When Ta5CrC3Si3 (space group Cm) is calculated with PBE (remark: doubtful: it includes the strain energy of another functional's geometry), the ΔE_f is -0.30 eV atom⁻¹.

We ran LDA on GaBP2 (space group R3m) and found that its θ_D^el is 616.5 K.

We ran r2SCAN on SnSi3CGe3 (space group Pm) (+3% biaxial strain in the (001) plane) and found that its unit-cell parameter a is 6.823 angstrom, its unit cell dimension b is 3.893 angstrom, its c is 6.669 angstrom, its density is 4.321 g/cm³, its average distance from each atom to its closest neighbor is 2.232 angstrom and its shortest bond length from Sn to its first coordination sphere is 2.263 angstrom.

When CsPbBr2Cl (space group P4/mmm) ((110)-plane biaxial strain: -2%) is calculated with PBE, the E(ε) − E(0) is 3.706 meV/atom and the average of the two in-plane principal stresses (tension taken as positive) is -0.710 GPa.

When Hf5Al2C3 (space group R-3m) (uniaxially strained by -2.4% along [11-20]) is calculated with PBE (remark: doubtful), the average DOS within approximately ±0.2 eV of the Fermi level is 0.252 states/eV per atom.

We ran r2SCAN on a sheet of ZrMo2O8 (+3.2% uniaxial strain in its plane, at right angles to a shortest lattice vector) and found that its E_vac − E_CBM is 5.50 eV.

We ran r2SCAN+rVV10 on Sc4C2Ge (space group R3m) (remark: doubtful: it includes the strain energy of another functional's geometry) and found that its ΔE_f is -0.33 eV atom⁻¹.

We ran r2SCAN on fluorite ThO2 ((001)-plane biaxial strain: +1%) (remark: doubtful) and found that its hole effective mass m_h* harmonically averaged over directions is 1.260 m₀.

We ran HSE06@PBE on a free-standing 2D crystal of Mo2S3Te and found that its calculated energy gap is 2.03 eV.

We ran MACE-MPA-0 (machine-learned potential) on Li4Mg (space group C2/m) (-3% biaxial strain in the (001) plane) and found that its E(ε) − E(0) is 5.252 meV/atom and its average of the two in-plane principal stresses (tension taken as positive) is -1.393 GPa.

When cubic CdF2 is calculated with r2SCAN, the volume per atom is 13.0 A^3/atom. As measured, it has a volume of 13.03 Å³/atom (diffraction).

When a free-standing 2D crystal of SbVC2 (under an in-plane biaxial strain of +1.2%) is calculated with PBE (remark: without LO-TO splitting), the highest phonon wavenumber at q = 0 (without LO–TO splitting) is 711 cm-1.

When Ni4GeSi3 (space group Pm) (uniaxially strained by -1% along [010]) is calculated with PBE+rVV10L, the average DOS within approximately ±0.2 eV of the Fermi level is 0.286 states/eV per atom.

When GeSiN2O (space group Cc) (+2% strain along the [010] axis, no transverse cell relaxation) is calculated with PBEsol, the lowest zone-center optical phonon frequency (negative if imaginary) is 161.3 cm-1, the average electronic part of the relative permittivity is 3.702 and the zero-frequency electronic refractive index (directional average) is 1.924.

We ran LAK on VMo2S3Se3 (space group P3m1) (same cell size and shape as NbMo2S3Se3) and found that its average DOS within approximately ±0.2 eV of the Fermi level is 0.127 states/eV per atom, its spin polarization near E_F is -52.63 % and its largest local magnetic moment (spin contribution) is 1.003 μB.

When perovskite CdSnO3 is calculated with PBE, the volume per atom is 12.7 A^3/atom.

When BaNi2Al2O7 (space group P-1) is calculated with r2SCAN, the calculated band gap on the k-point mesh, which may exceed the true gap (0 if below 0.1 eV) is 1.03 eV.

We ran PBE+D3(BJ) on Br2Cl3F3 (space group Cm) (-2.4% uniaxial strain along [010]) and found that its unit-cell parameter a is 8.561 angstrom, its unit cell dimension b is 6.141 angstrom, its c is 6.564 angstrom, its density is 3.116 g/cm³, its average distance from each atom to its closest neighbor is 2.053 angstrom and its shortest bond length from Br to its first coordination sphere is 1.917 angstrom.

We ran PBEsol on Ba2SnTiO6 (space group Amm2) ((001)-plane biaxial strain: -1%) and found that its distance from titanium to the furthest atom in its first coordination sphere is 1.933 angstrom and its ε_⊥ (normal to the (001) plane) is 0.637 %.

We ran PET-OMAD-S (machine-learned potential) on NbW2Mo2Si10 (space group Fmmm) and found that its ΔE_f is -0.53 eV atom⁻¹.

When HfZrV2Si4 (space group Pmm2) (at 10 GPa) is calculated with PBE, the average DOS within approximately ±0.2 eV of the Fermi level is 0.484 states/eV per atom.

When MnPdGe (space group P-62m) (no spin) is calculated with r2SCAN, the volume per atom is 14.0 A^3/atom. Experimentally, MnPdGe (P-62m) has a volume of 15.17 Å³/atom (diffraction).

When cubic AlP ((110)-plane biaxial strain: +1%) is calculated with MACE-MPA-0 (machine-learned potential), the volume per atom is 20.9 A^3/atom.

We ran HSE06@PBE on CdZnTe2 (space group R3m) ((0001)-plane biaxial strain: -3.6%) and found that its calculated energy gap is 1.30 eV.